First-principles data

With GGA-PBEsol, we obtain for PbSe<sub>3</sub>Sn<sub>3</sub>Te (space group No. 38) a cell volume per atom of 28.2 Å³/atom.
With PET-OMAD-S (machine-learned potential), we obtain for LiSe<sub>2</sub>Tl (space group No. 122) a cell volume per atom of 26.8 Å³/atom.
Calculations on CoNbSi (space group No. 189) with GGA-PBEsol yield a cell volume per atom of 13.1 Å³/atom.
Calculations on SrMg5In2 (space group Immm) with GGA-PBEsol (remark: doubtful: it relaxed to a cell whose proportions differ from the given one's by over 8%) yield a cell volume per atom of 26.0 Å³/atom.
Calculations on AuBa<sub>4</sub>PSSe (space group No. 6) with GGA-PBEsol yield a cell volume per atom of 34.5 Å³/atom.
With r2SCAN+D4, we obtain for Ga3P2As (space group Cc) a cell volume per atom of 20.8 Å³/atom.
Calculations on As<sub>2</sub>La<sub>4</sub>PSb (space group No. 123) with PET-MAD-S 1.6 (machine-learned potential) yield a cell volume per atom of 30.2 Å³/atom.
With r²SCAN, we obtain for CGaZr<sub>4</sub> (space group No. 124) a cell volume per atom of 17.7 Å³/atom.
With PET-OMat-S+D3(BJ) (machine-learned potential), we obtain for AgGaP<sub>2</sub>S<sub>6</sub> (space group No. 5) a cell volume per atom of 20.2 Å³/atom.
With GGA-PBEsol, we obtain for Cl<sub>3</sub>RbSr (space group No. 127) a cell volume per atom of 32.8 Å³/atom.
Calculations on HfS<sub>8</sub>TiZr<sub>2</sub> (space group No. 6) with HSE06+D3 yield a cell volume per atom of 22.2 Å³/atom.
With PET-OMAD-S (machine-learned potential), we obtain for PdTi<sub>5</sub> (space group No. 10) a cell volume per atom of 16.0 Å³/atom.
Calculations on NbSb<sub>2</sub>Ti<sub>5</sub> (space group No. 115) with GGA-PBEsol yield a cell volume per atom of 17.2 Å³/atom.
Calculations on Bi<sub>2</sub>Cs<sub>4</sub>O<sub>5</sub> (space group No. 8) with r²SCAN yield a cell volume per atom of 28.3 Å³/atom.
Calculations on Cu<sub>2</sub>SeSiTe<sub>2</sub> (space group No. 36) with r²SCAN yield a cell volume per atom of 24.2 Å³/atom.
With r²SCAN, we obtain for ZrPd8 (space group Immm) a cell volume per atom of 15.4 Å³/atom.
With SevenNet-0 (machine-learned potential), we obtain for As<sub>4</sub>Au<sub>4</sub>Bi<sub>3</sub>Pd<sub>4</sub>SbSr<sub>4</sub> (space group No. 107) a cell volume per atom of 24.7 Å³/atom.
Calculations on N<sub>4</sub>Ti<sub>3</sub>V<sub>2</sub> (space group No. 12) with r2SCAN+D3(BJ)-ATM yield a cell volume per atom of 9.9 Å³/atom.
Calculations on MgPt<sub>3</sub> (space group No. 221) with PET-OMat-S (machine-learned potential) yield a cell volume per atom of 15.5 Å³/atom. When MgPt3 (P4/mmm) is measured, the volume is 14.00 Å³/atom (diffraction).
With r²SCAN, we obtain for calcium monoselenide (space group No. 194) a cell volume per atom of 26.6 Å³/atom.
With r²SCAN, we obtain for Al<sub>3</sub>AsInSb<sub>3</sub> (space group No. 6) a cell volume per atom of 29.1 Å³/atom.
With r²SCAN, we obtain for Ag<sub>2</sub>Br<sub>4</sub>CsLi (space group No. 23) (remark: doubtful: two programs disagree under PBEsol) a cell volume per atom of 32.4 Å³/atom.
With r²SCAN, we obtain for AlAsCa<sub>2</sub>Ge (space group No. 11) a cell volume per atom of 24.6 Å³/atom.
With GGA-PBEsol, we obtain for Ag<sub>5</sub>LaZn<sub>7</sub> (space group No. 5) a cell volume per atom of 17.1 Å³/atom.